Calculated properties

compound	symmetry	system	measured	theory	remark	net magnetization [μB per atom]
Co4PdNi	P-6m2	-	-	WC	-	1.28
RhNi4 (110)	I4/m, #87	film 7.9 angstroms in thickness	-	r2SCAN meta-GGA	-	0.84
Mn2Ta2O7 (010)	C2/m, #12	film 8.9 angstroms in thickness	-	DFT (PBEsol)	not the ground state	0.91
Ta3V2S8	C2/m, #12	-	-	SCAN+rVV10	-	0.24
Sm2O2S (10-11)	P-3m1, #164	film 8.9 angstroms in thickness	-	DFT (PBEsol)	-	2.00
Ti3Pd3Ge2Si	-	(10-10) film, about 11 Å thick (on the ordered crystal's own axes), with Pt for the outermost Ge	-	DFT (PBEsol)	-	0.05
NbFeGe (010)	Pnma, #62	film 9.5 angstroms in thickness	-	HSE06 hybrid DFT	-	0.86
V3Fe2 (101)	P4/mmm, #123	film 11.2 angstroms in thickness	-	r2SCAN meta-GGA	doubtful: two programs disagree under PBEsol	0.50
rocksalt NpSe (110)	-	film 8.0 angstroms in thickness	-	LDA+SOC	-	1.80
V2AgO6	P-1	-	-	HISS	-	0.11
CoPtCu4 (10-10)	P-3m1, #164	film 9.0 angstroms in thickness	-	HSE06 hybrid DFT	-	0.33
Mn3Re3Cd2Ge4	Cmmm, #65	-	-	DFT (PBEsol)	-	0.62
Sc3Hf3MnTe2	P-62m	-	-	HSEsol	-	0.29
BaSr2RhO5 (010)	Immm, #71	film 8.9 angstroms in thickness	-	r2SCAN meta-GGA	-	0.11
Nb2RuCo3	P63/mmc, #194	-	-	r2SCAN meta-GGA	-	0.76
MnAgAl2	P4/mmm	-	-	DFT-LDA	-	0.53
CoPt2Ni (100)	I4/mmm, #139	film 9.4 angstroms in thickness	-	r2SCAN+rVV10	-	0.97
Hf6Fe2CoN6	Fmmm	-	-	HSE06 hybrid DFT	-	0.28
HfMnIr2	Fm-3m	(110) surface, 6.7 Å film	-	r2SCAN meta-GGA	-	1.10
RuCo3Cu (11-20)	R3m, #160	film 7.6 angstroms in thickness	-	BEEF-vdW	-	1.06
Fe2AlB2 MAB phase	-	-	net moment = 0.48 μB/atom (at 2 K, by magnetometry, on a single crystal)	r2SCAN meta-GGA	-	0.60
Fe2Al (110)	I4/mmm, #139	film 10.1 angstroms in thickness	-	DFT (PBEsol)	-	1.25
Fe2Co3Pt5 (110)	P4/mmm, #123	film 7.6 angstroms in thickness	-	r2SCAN meta-GGA	-	1.48
MnPb2	I4/mcm, #140	-	-	DFT (PBEsol)	not the ground state	1.06